Simulation summary

| formula | symmetry | system | method | remark | result | lab value |
|---|---|---|---|---|---|---|
| AlGaSe₃ | C2/m, No. 12 | - | PBE0@PBE | - | calculated smallest valence-to-conduction band gap at the same k-point 1.561 eV | - |
| NZr | P6₃/mmc, No. 194 | biaxial ε_∥ = +2.25%, (101̄0) plane | PBE | - | density of states within about 0.2 eV of the Fermi energy 0.303 states/eV per atom; E_strain 19.00 meV/atom; ⟨σ_∥⟩ (tension positive) 10.82 GPa | - |
| CHfSiV | R3m, No. 160 | - | r2SCAN+D3(BJ) | - | density of states within about 0.2 eV of the Fermi energy 0.493 states/eV per atom; ⟨v_F⟩ 3.676 10⁵ m/s; spin polarization ratio near the Fermi energy 8.63 %; maximum atom-resolved spin moment 0.682 μ_B | - |
| I₆LiSbTl₂ | Fm3̄m, No. 225 | constrained to the Cs₂LiSbI₆ lattice | LDA | - | electron effective mass m* 0.35 mₑ | - |
| NaLaSbI | P4/mmm | - | HSE06 | - | calculated smallest valence-to-conduction band gap at the same k-point 0.336 eV | - |
| AsNbPTa | Imm2, No. 44 | - | PBEsol | - | ⟨v_F⟩ 3.400 10⁵ m/s | - |
| GeNi₂Si | Pmm2, No. 25 | - | r2SCAN+rVV10 | doubtful: it includes the strain energy of another functional's geometry | ΔE_f -0.23 eV per atom | - |
| I₆Li₂Pd | I4/mmm, No. 139 | under 1.5 GPa | LDA | - | average volume per atom 30.5 Å³ per atom | - |
| AlPN2 | - | sheet | PBE | - | electron effective mass m* 0.30 mₑ | - |
| cubic BaO₃Ti | Pm3̄m, No. 221 | - | PBE | without LO-TO splitting | ω_max(Γ) 453 1/cm | BaO3Ti (P4mm): highest zone-centre phonon 515 cm⁻¹ (single crystal, Raman) |
| Al₃AsSb₂ | P3m1, No. 156 | biaxial ε_∥ = +1.5%, (112̄0) plane | r2SCAN | - | calculated smallest valence-to-conduction band gap at the same k-point 0.587 eV | - |
| BrCo₂P | P3m1, No. 156 | - | LDA | - | net magnetic moment μ 0.33 Bohr magnetons per atom | - |
| Ga₂SeTe | P3̄m1, No. 164 | - | PBE+D3(BJ) | - | ΔE_f -0.41 eV per atom | - |
| SSeZn₂ | P3m1, No. 156 | - | PBEsol | - | lowest ω_opt(Γ) (< 0 if imaginary) 61.05 1/cm; average ε_∞ 6.608 | - |
| CaF₂Na₂O | P4/mmm, No. 123 | biaxial ε_∥ = +0.5%, (001) plane | PBE | - | E_strain 0.266 meV/atom; ⟨σ_∥⟩ (tension positive) 0.441 GPa | - |
| Re₃S₃Se₅W | Pm, No. 6 | - | PBE+D3(BJ) | - | mean Re-site bond distance (CN = 6) 2.478 angstrom | - |